Calculated properties

[r2SCAN] Li8Ti16B40H2Cl (R-3m, #166): bulk modulus = 155 GPa
[HSE06+D3] PbMg7Ga8Se12S8 (P3m1, #156): volume = 21.7 Å³ per atom
[r²SCAN+rVV10] SiO2 (C2/m): volume = 16.8 Å³ per atom [measured: volume 19.52 Å³/atom (340 K, diffraction)]
[r2SCAN] RhCu7Al6 (P3m1): calculated band gap = 0.00 eV
[r2SCAN] CsCu2VSe4 (Ama2, #40): net magnetic moment = 0.00 μB per atom
[r²SCAN+U] Hg4Ti6Ta4O25 (P2/c) (remark: the crystal is unstable): energy to give off O2 = 1.38 eV per molecule
[r2SCAN] La6Ir3O (Cmc21): density = 8.37 g/cm³, energy above competing phases = 19 meV/atom, cohesive energy = 5.97 eV/atom, states at Fermi level = 0.67 per eV per atom
[HSE06] In12Ga11Si2P23 (P3m1): formation energy = -0.34 eV per atom
[r2SCAN] NiCuSb2 (P-3m1, #164): bulk modulus = 102 GPa
[r²SCAN+rVV10] NaSc18S21 (P-62m, #189): volume = 19.4 Å³ per atom
[r2SCAN] Ge2SiN4 (R-3, #148): shear modulus = 101 GPa, Young's modulus = 262 GPa
[r2SCAN] HfTi3C4 (R-3m): bulk modulus = 255 GPa
[r2SCAN] HfRu3 (Cmcm, #63): shear modulus = 33 GPa, Young's modulus = 95 GPa
[r2SCAN] Mn6Sn2C3 (P42/m, #84): formation energy = 0.00 eV per atom
[r²SCAN+rVV10] Ga2Al2Ge4TeSe3 (R3m, #160): formation energy = -0.46 eV per atom
[r2SCAN] SrCu2SnSe4 (Ama2), (100) surface: surface energy = 0.46 J/m²
[r²SCAN+rVV10] NaSbO2(OH)2 (C2/c, #15): density = 4.07 g/cm³, energy above competing phases = 9 meV/atom, cohesive energy = 4.04 eV/atom
[r2SCAN] Pd8Be7Al (Pm-3m, #221), spin-restricted: formation energy = -0.59 eV per atom
[r²SCAN+U] CoF2 (P42/mnm), neutral Co vacancy: change of the net moment by a vacancy = 1 μB
[r2SCAN] TiRhSi (Pnma, #62), (101) surface plane: work function = 4.07 eV
[r²SCAN+rVV10] TlP (thallium phosphide) (P-3m1, #164): bulk modulus = 33 GPa
[r²SCAN+rVV10] PaS2 (P-3m1), (0001) surface: surface energy = 0.13 J/m²
[r2SCAN] HfPd5Bi2 (I4/mmm, #139), (001) surface plane: work function = 4.09 eV
[r2SCAN] ZrZnGa22As24 (I-4m2): volume = 23.0 Å³ per atom